First-principles data

Hf₂SiGeO₈ (space group I-4m2, no. 119) by HSE06 → strong-absorption onset (α = 10 μm⁻¹) 7.537 eV, spectral reflectance at 589 nm 8.929 %, real refractive index (589 nm) 1.852, k at 589 nm 0.000, real refractive index (193 nm) 2.160, k at 193 nm 0.000
MgCd₃SeTe₃ (space group Amm2, no. 38) by WC → conduction-band effective mass 0.08 m_e
AlMo8 (space group I4/mmm) by PET-OMat-S (machine-learned potential) (remark: without LO-TO splitting) → highest-frequency Γ mode without LO–TO splitting 309 cm⁻¹
Ge₇Si₆C₃ (space group R3m, no. 160) by r²SCAN → electronic density of states near the Fermi level (within about 0.4 eV) 0.109 states/eV per atom
B2 MgLa (space group Pm-3m, no. 221) by r²SCAN → C44 37.09 GPa, Poisson's ratio from the Hill-averaged bulk and shear moduli 0.253
Ti3Se2Te4 (space group P-3m1) by r2SCAN+D3(BJ) → ΔE_f -0.97 eV atom⁻¹
LuGa₃ (space group Pm-3m, no. 221) by MACE-MPA-0 (machine-learned potential) → volume 18.6 A^3/atom [observed: volume 18.11 Å³/atom (diffraction)]
Al₃In₂N₅ (space group Immm, no. 71) by SevenNet-0 (machine-learned potential) → lowest optical-branch frequency at the BZ center (negative for an imaginary mode) -278.5 cm⁻¹
NbIrCo₂ (space group Amm2, no. 38), -1% uniaxial strain along [010] by r²SCAN → electronic density of states near the Fermi level (within about 0.2 eV) 0.743 states/eV per atom, energy difference ΔE with respect to the unstrained lattice 1.663 meV atom⁻¹, stress along the uniaxial loading direction (positive for tension) -4.043 GPa
Ce₃LuTe₂SeS (space group Pm, no. 6) by LDA → magnetic moment 0.33 μB per atom
Ag₂CdSiSeTe₃ (space group P1, no. 1), P1 order with 42% unlike pairs by r²SCAN → volume 30.0 A^3/atom
SeS2 (space group P-3m1) by LDA → calculated smallest direct gap 0.688 eV